DFT results

MoSeO₄ (Cmmm, No. 65); PET-OMat-S (machine-learned potential) (remark: not the ground state); lowest optical phonon at the zone centre (negative if imaginary): -228.3 cm⁻¹
CsRu2O6 (Fd-3m); TPSS; density of states within about 0.4 eV of the Fermi level: 0.742 states/eV per atom
Al₂NP (P4̄m2, No. 115); r2SCAN+rVV10; volume: 14.7 Å³ per atom
Mg2SSe (R3m); DFT (PBE); density: 2.660 g/cm³; mean distance to the nearest neighbour: 2.505 Å; lattice constant a: 4.128 Å; lattice constant c: 40.52 Å; mean distance from the Mg site to its 4 nearest neighbours: 2.530 Å
Ge-IV; GFN1-xTB (tight binding); volume: 22.6 Å³ per atom; vs lab value: Ge (Fd-3m): volume 22.63 Å³/atom (298 K, diffraction)
β-SnSe (Cmcm, No. 63), +1.6% biaxial strain in the (010) plane; rev-vdW-DF2 (remark: without LO-TO splitting); highest zone-center phonon: 164 cm⁻¹
R8 Sn (R-3); TPSS; density of states within about 0.2 eV of the Fermi level: 0.204 states/eV per atom
cubic BaZrO₃ (Pm3̄m, No. 221), at 3 GPa; DFT (PBE); lattice constant a: 4.201 Å; density: 6.193 g/cm³; mean distance to the nearest neighbour: 2.275 Å; shortest distance from Ba to its first shell of neighbours: 2.971 Å; longest distance from Ba to its first shell of neighbours: 2.971 Å; change in volume: -1.901 %; vs lab value: BaZrO3 (Pm-3m) at ambient pressure: a = 4.188 Å (powder X-ray diffraction); BaZrO3 (cubic, Pm-3m) at ambient pressure: density 6.26 g/cm³ (theoretical (X-ray) density)
TiTaSiGe (Pmmm, No. 47), +2% uniaxial strain along [100], other dimensions held; PET-OMAD-S (machine-learned potential); energy relative to the unstrained cell: 4.601 meV/atom; uniaxial stress, positive in tension: 4.312 GPa
Cd2SSe (P3m1), P3m1 order with 12% unlike pairs; DFT (PBEsol); volume: 26.5 Å³ per atom
InAlBi₂ (R3m, No. 160), on the lattice of InAlSb2; PBE+D3; bulk modulus: 57 GPa
rock-salt PbSe (Fm-3m); DFT (r2SCAN) (remark: without LO-TO splitting); highest zone-center phonon: 32 cm⁻¹; vs lab value: zone-centre TO phonon 44 cm⁻¹ (300 K)
1T-SnSe₂; HSE06@PBE; calculated smallest direct gap: 1.490 eV; vs lab value: smallest direct gap 1.62 eV (CdI2 type (C6), direct transition, optical absorption)
Lu₂LaAlO₆ (I4/m, No. 87); DFT (PBEsol); density: 7.892 g/cm³; mean distance to the nearest neighbour: 2.005 Å; lattice constant a: 5.707 Å; lattice constant c: 7.906 Å; mean distance from the La site to its 6 nearest neighbours: 2.300 Å
CoNi₂Si₆ (Immm, No. 71), +3% biaxial strain in the (001) plane; GFN1-xTB (tight binding); energy relative to the unstrained cell: 10.14 meV/atom; mean in-plane stress, positive in tension: 3.242 GPa
PbAg₄Sb₂ (R3̄m, No. 166), on the lattice of NaAg4Sb2; DFT (PBE); density of states within about 0.2 eV of the Fermi level: 0.229 states/eV per atom
PtCoGeSi (P2₁/m, No. 11); DFT (PBEsol); volume: 13.7 Å³ per atom
La₄C₂N₅ (C2/m, No. 12); DFT (PBEsol); formation energy: -1.17 eV per atom
Cr2WHfN4 (P3m1); DFT (PBEsol) (remark: doubtful); formation energy: -0.79 eV per atom
FePt₂Li (P4/mmm, No. 123); DFT (PBE) (remark: not the ground state; doubtful: it includes the strain energy of another functional's geometry); formation energy: -0.32 eV per atom
TaNbC (P3m1, No. 156); rSCAN; density of states within about 0.2 eV of the Fermi level: 0.242 states/eV per atom; mean Fermi velocity: 3.645 10⁵ m/s
CdS (P63/mmc), +1% uniaxial strain along [11-20]; DFT (PBEsol); calculated band gap: 0.60 eV; vs lab value: unstrained CdS (P63mc): band gap 2.4 eV (295 K)
PbTi₂SiO₆ (P4/mmm, No. 123); hybrid DFT (HSE06); calculated smallest direct gap: 2.924 eV
Ge₂In₂STe₄ (Cm, No. 8); DFT (r2SCAN) (remark: doubtful: the gap is so narrow that the bands may be crossed or inverted); calculated band gap: 0.12 eV
L12 Ni₃Ge; CHGNet 0.3.0 (machine-learned potential); volume: 11.4 Å³ per atom
LaPdFeGe₂ (F222, No. 22), -2.4% biaxial strain in the (001) plane; PET-OMat-S (machine-learned potential); energy relative to the unstrained cell: 6.027 meV/atom; mean in-plane stress, positive in tension: -2.052 GPa
Hf₄CO₃ (Pmmm, No. 47), on the lattice of Hf4CN3; DFT (PBE); mean distance to the nearest neighbour: 2.252 Å; mean distance from the O site to its 6 nearest neighbours: 2.295 Å
rhombohedral BaTiO₃, +1.6% biaxial strain in the (10-10) plane, other dimensions held; DFT (PBE); hole mass (harmonic mean over directions): 1.504 m_e; energy relative to the unstrained cell: 4.224 meV/atom; mean in-plane stress, positive in tension: 3.275 GPa
Co2Cu (P-3m1), +1% biaxial strain in the (0001) plane; MEAM (force field); volume: 11.5 Å³ per atom
In₅GaAs₆ (Cm, No. 8); DFT (PBE); volume: 28.6 Å³ per atom
In₂Te₃, ultrathin sheet, on the lattice of Sb2Te3; MACE-MPA-0 (machine-learned potential); lowest optical phonon at the zone centre (negative if imaginary): -52.36 cm⁻¹
MnCoSi (P63/mmc); PET-OMat-S (machine-learned potential); formation energy: -0.43 eV per atom